DFT results

## Sc<sub>2</sub>Pd<sub>6</sub>B (Fm-3m, No. 225)
r2SCAN results
mean atomic volume: 15 Å3/atom

## Y<sub>5</sub>HfN<sub>6</sub> (C2/m, No. 12), at 5 gigapascals
HSE06 results
mean atomic volume: 14 Å3/atom

## Zn<sub>3</sub>InAlSe<sub>6</sub> (R3, No. 146), (0001) in-plane biaxial strain of -1.5%
MACE-MPA-0 (machine-learned potential) results
mean atomic volume: 25 Å3/atom

## orthorhombic perovskite CaTiO<sub>3</sub>
HSE06 results
mean atomic volume: 11 Å3/atom
measured: volume = 11.18 Å³/atom (298 K, diffraction)

## Mo<sub>2</sub>CrN (P6<sub>3</sub>/mmc, No. 194)
SevenNet-0 (machine-learned potential) results
mean atomic volume: 12 Å3/atom

## Mg<sub>4</sub>S<sub>2</sub>SeTe (P3m1, No. 156), (0001) in-plane biaxial strain of +1%
PBEsol results
mean atomic volume: 26 Å3/atom

## Hf2TiNiSi4 (Pmm2)
r2SCAN results
mean atomic volume: 15 Å3/atom

## Pt<sub>2</sub>Co<sub>5</sub>Ni<sub>3</sub> (P3m1, No. 156)
r2SCAN results
mean atomic volume: 12 Å3/atom

## Ta2MoO8 (Cmm2), at 15 GPa
optB88-vdW results
mean atomic volume: 13 Å3/atom

## ZrVSb (I4/mmm)
rSCAN results
mean atomic volume: 19 Å3/atom

## Ag<sub>8</sub>Sn (I4/mmm, No. 139)
PBEsol results
mean atomic volume: 17 Å3/atom

## Zr4VN5 (R-3m)
r2SCAN results
mean atomic volume: 11 Å3/atom

## Ti<sub>5</sub>Te<sub>4</sub> (I4/m, No. 87), -2% uniaxial deformation along [110]
PBEsol results
mean atomic volume: 20 Å3/atom
measured: unstrained Ti5Te4 (I4/m): volume = 21.65 Å³/atom (diffraction)

## ZrNbPd<sub>12</sub>Sb<sub>2</sub> (I4/mmm, No. 139), +1.6% uniaxial deformation along [100]
r2SCAN results
mean atomic volume: 16 Å3/atom

## LaPt<sub>3</sub> (Pm-3m, No. 221)
r2SCAN results
mean atomic volume: 19 Å3/atom
measured: volume = 16.91 Å³/atom (diffraction)

## BaRhO6I (P312)
MACE-MPA-0 (machine-learned potential) results
mean atomic volume: 16 Å3/atom

## ZrTaSn2Se8 (P2/m)
rev-vdW-DF2 results
mean atomic volume: 26 Å3/atom

## stannite Cu<sub>2</sub>HgSiTe<sub>4</sub>, -2% uniaxial deformation along [100]
PET-MAD-S 1.6 (machine-learned potential) results
mean atomic volume: 28 Å3/atom

## SrPbCuO2F2 (Cmcm)
r2SCAN+rVV10 results
mean atomic volume: 15 Å3/atom

## RuPt2AgCu4 (R-3m), +1.5% biaxial strain in the (11-20) plane
PBEsol results
mean atomic volume: 13 Å3/atom

## La<sub>4</sub>Zn<sub>2</sub>Al (R-3m, No. 166)
r2SCAN results
mean atomic volume: 29 Å3/atom

## KHg<sub>4</sub>Bi<sub>3</sub> (P4/mmm, No. 123)
PET-OMat-S (machine-learned potential) results
mean atomic volume: 34 Å3/atom

## SnGe (Pmma)
PET-MAD-S 1.6 (machine-learned potential) results
mean atomic volume: 29 Å3/atom

## Br1 Cl4 Cs2 I1 Pt1 (I4mm)
r2SCAN results
mean atomic volume: 33 Å3/atom